Calculated properties

- Fe1 Pd1 S2 (P-6m2): OFR2 (remark: doubtful) formation energy -0.3 eV per atom
- Cs4TaNb3N8 (P-4): B3LYP calculated band gap 3.1 eV
- Co1 Fe1 Si1 (Pnma), under biaxial strain of +2.4% in the (010) plane: PBEsol calculated band gap 0.0 eV
- rosiaite (lead metaantimonate), under biaxial strain of -4.5% in the (0001) plane: PBE0@PBE calculated band gap 4.6 eV [experiment: unstrained PbSb2O6 (P-31m): band gap = 3.54 eV (powder, UV-vis diffuse reflectance)]
- Na2 Te4 Ti1 Zn1 (I-4): PET-OMat-S (machine-learned potential) lowest optical phonon at the zone centre (negative if imaginary) 33.62 cm⁻¹
- Co2 Hf1 In2 Ir2 Zr1 (P-4m2), (001) in-plane biaxial strain of -2.4%, no out-of-plane cell relaxation: v2-sregTM net magnetic moment 0.3 μB per atom
- Au2 I4 K1 Tl1 (I222): LDA hole mass (harmonic mean over directions) 3.275 m_e
- C2H6Cl5SeTa (Cmc21), at 1 GPa: revM11 calculated smallest direct gap 8.562 eV
- C4 Ta1 W2 Zr1 (C2/m): LDA density of states within about 0.2 eV of the Fermi level 0.244 states/eV per atom
- Fe4STe3 (P4mm), +1.5% biaxial strain in the (001) plane: rev-vdW-DF2 lattice constant a 3.689 Å, lattice constant c 12.04 Å, density 6.469 g/cm³, mean distance to the nearest neighbour 2.406 Å, shortest distance from Te to its first shell of neighbours 2.481 Å, longest distance from Te to its first shell of neighbours 2.576 Å
- Ge1 V8 (I4/mmm): r2SCAN+rVV10 density of states within about 0.2 eV of the Fermi level 1.208 states/eV per atom
- Ag1 Se3 Sn2 (C2/m), C2/m atomic arrangement: PBEsol calculated band gap 0.0 eV
- Ba2 Hg1 Mo1 O6 (Fm-3m): PBEsol onset of strong absorption (10 per μm) 3.293 eV, reflectance at 589 nm 22.25 %, refractive index at 589 nm 2.784, extinction coefficient at 589 nm 0.078, refractive index at 193 nm 2.078, extinction coefficient at 193 nm 0.955
- Cu1 V1 (P4/mmm): PBEsol formation energy 0.1 eV per atom
- Hf1 Ti5 (Amm2), in the unit cell of Ti5Ta: PBEsol density of states within about 0.2 eV of the Fermi level 1.161 states/eV per atom
- As1 Cl5 La2 Na2 (I4/mmm): GW (G0W0 from HSE06) calculated smallest direct gap 0.838 eV